DFT results

LuMoP$_{3}$O$_{12}$ (P2$_{1}$/c) | HSE06 | calculated band gap E$_{g}$: 2.98 eV
NbO$_{5}$As (Pna2$_{1}$) | r2SCAN | calculated band gap E$_{g}$: 3.35 eV
Sr$_{5}$CsN$_{10}$ (Cmme) | HSE06 | calculated band gap E$_{g}$: 0.00 eV
thorium molybdate (I4/m) | r2SCAN | calculated band gap E$_{g}$: 4.01 eV
NiMgH$_{3}$ (Pm$\bar{3}$m) | r2SCAN | calculated band gap E$_{g}$: 0.00 eV
ZnCuLiGeO$_{4}$ (Pc) | HSE06 | calculated band gap E$_{g}$: 1.73 eV
lutetium orthoaluminate (Pnma) | an optimally tuned hybrid with spin-orbit coupling | calculated band gap E$_{g}$: 8.89 eV
Zr$_{4}$Hf$_{4}$RbCsN$_{10}$ (P$\bar{3}$m1) | r2SCAN | calculated band gap E$_{g}$: 0.00 eV
graphane (CH) (P$\bar{3}$m1) | HSE06 | calculated band gap E$_{g}$: 4.82 eV
Ga$_{2}$IrNi (Fm$\bar{3}$m) | r2SCAN+rVV10 | calculated band gap E$_{g}$: 0.00 eV
Al$_{18}$Zn$_{5}$O$_{32}$ (P$\bar{4}$2m) | HSE06 | calculated band gap E$_{g}$: 5.97 eV
RuZr$_{3}$Ba$_{24}$O$_{31}$S (P4mm) | HSE06 | calculated band gap E$_{g}$: 2.30 eV
3R β-copper thiocyanate | HSE06 | calculated band gap E$_{g}$: 3.40 eV [experimental value: band gap 3.6 eV (beta, hexagonal (rhombohedral), powder, UV-visible absorption)]
Te$_{16}$O$_{33}$ (P1) | HSE06 | calculated band gap E$_{g}$: 4.21 eV
Ga$_{2}$Hg$_{3}$S$_{6}$ (P2$_{1}$) | DD-r2SCANH with spin-orbit coupling | calculated band gap E$_{g}$: 2.25 eV
beryllium aluminum oxide (Fd$\bar{3}$m) | HSE06 | calculated band gap E$_{g}$: 8.65 eV [experimental value: BeAl2O4 (Pnma): band gap 9.0 eV (single crystal, 300 K, estimate from VUV reflection and luminescence excitation spectra)]